DFT results

When Nb [Im-3m] is calculated with r²SCAN, the average volume per atom is 18.0 Å³ per atom. When Nb (Im-3m) is measured, the volume is 17.98 Å³/atom (diffraction). When CsNaO₈I₂ [R-3m] is calculated with SevenNet-l3i5+D3(BJ) (machine-learned potential), the lowest zone-center optical phonon frequency (negative if imaginary) is 42.62 cm^-1. When CoAu₂Ag [Pmm2] is calculated with PBE, the density of electronic states g(E) within roughly 0.2 eV on either side of the Fermi level is 0.976 states/eV per atom, the Fermi-surface average of vF is 2.923 10⁵ m/s, the spin polarization around the Fermi energy is -68.00 % and the largest atomic spin magnetic moment is 1.833 μB. We ran MACE-MPA-0 (machine-learned potential) on CoCuAl₂ [P4/mmm] and found that its lowest zone-center optical phonon frequency (negative if imaginary) is 132.1 cm^-1.